Calculated properties

## PdSn2 [I41/acd]
PBE+D3 results
atomic volume: 22 Å³/atom
experimental value: volume = 21.37 Å³/atom (diffraction)